DFT results

Calculations on ISTi (Pmmn, no. 59) with r²SCAN+rVV10 (remark: the magnetic order is undecided) yield a largest atomic moment of 0.29 μB and a size of the spin polarisation at Fermi level of 0.0 %.
Calculations on As2Sc3 (R-3, no. 148) with DFT (r2SCAN) yield a largest atomic moment of 0.40 μB, a magnetisation of 0.12 T, a size of the spin polarisation at Fermi level of 3 % and a lead of parallel spins over the best other order of 7 meV per magnetic atom.
Calculations on Cl10Ni3Pd2 (C2/m, no. 12) with r²SCAN+U yield a largest atomic moment of 1.67 μB, a magnetisation of 0.00 T and a lead of parallel spins over the best other order of -2 meV per magnetic atom.
With DFT (PBE), we obtain for CrI2 (Pmmn) a largest atomic moment of 3.56 μB, a magnetisation of 0.00 T and a lead of parallel spins over the best other order of -21 meV per magnetic atom. Experimentally, CrI2 (Cmc21) has an ordered moment of 2.95 μB (for Cr, 8 K, time-of-flight neutron powder diffraction).
With DFT (r2SCAN), we obtain for NiO6ReTa (P42nm, no. 102) a largest atomic moment of 1.56 μB, a magnetisation of 0.00 T and a size of the spin polarisation at Fermi level of 100 %.
Calculations on PtRh2O4 (P-3m1) with DFT (r2SCAN) (remark: the magnetic order is undecided) yield a largest atomic moment of 0.23 μB, a magnetisation of 0.14 T, a size of the spin polarisation at Fermi level of 87 % and a lead of parallel spins over the best other order of 0.0 meV per magnetic atom.
With DFT (r2SCAN), we obtain for CoNi2Sc (P63/mmc, no. 194) a largest atomic moment of 1.69 μB, a magnetisation of 0.40 T, a size of the spin polarisation at Fermi level of 81 % and a lead of parallel spins over the best other order of 16 meV per magnetic atom.
With r²SCAN+U, we obtain for FeO4W (P-1, no. 2) a largest atomic moment of 3.44 μB, a magnetisation of 0.62 T and a lead of parallel spins over the best other order of 2 meV per magnetic atom. Experiment gives FeO4W (P2/c) an ordered moment of 4.75 μB (for Fe, at 30 K, by neutron diffraction, on a powder).
Calculations on BeFeTi2 (Fm-3m, no. 225) with DFT (PBE) yield a largest atomic moment of 0.31 μB, a magnetisation of 0.03 T, a size of the spin polarisation at Fermi level of 4 % and a lead of parallel spins over the best other order of 3 meV per magnetic atom.
With DFT (r2SCAN), we obtain for Cl3CsSc (P63/mmc, no. 194) a largest atomic moment of 0.31 μB, a magnetisation of 0.00 T, a size of the spin polarisation at Fermi level of 0.0 % and a lead of parallel spins over the best other order of -13 meV per magnetic atom.
With DFT (r2SCAN), we obtain for AsMnPdRh (P4/nmm, no. 129) a largest atomic moment of 4.04 μB, a magnetisation of 0.85 T, a size of the spin polarisation at Fermi level of 49 % and a lead of parallel spins over the best other order of 45 meV per magnetic atom.
Calculations on Cs4Cu4Fe3S8 (I222, no. 23) with DFT (r2SCAN) yield a largest atomic moment of 3.39 μB, a magnetisation of 0.11 T and a lead of parallel spins over the best other order of -142 meV per magnetic atom.
Calculations on CdMnOF2 (I212121) with r²SCAN+U yield a largest atomic moment of 4.11 μB, a magnetisation of 0.00 T and a lead of parallel spins over the best other order of -29 meV per magnetic atom.
Calculations on Fe2O3 (P-1) with r²SCAN+U yield a largest atomic moment of 3.99 μB, a magnetisation of 0.00 T and a lead of parallel spins over the best other order of -194 meV per magnetic atom. In experiments on Fe2O3 (maghemite (γ)), the saturation magnetisation is 0.528 T. In experiments on Fe2O3 (α, corundum, R-3c), the ordered moment is 5 μB (for Fe, approximate, neutron diffraction).
With r²SCAN+U, we obtain for Co2F6Tl (Imma, no. 74) a largest atomic moment of 3.13 μB, a magnetisation of 0.09 T and a lead of parallel spins over the best other order of -40 meV per magnetic atom.
Calculations on tetragonal GdNaO8W2 (I-4, no. 82) with DFT (r2SCAN) (remark: the magnetic order is undecided) yield a largest atomic moment of 6.90 μB, a magnetisation of 0.53 T and a lead of parallel spins over the best other order of 0.0 meV per magnetic atom.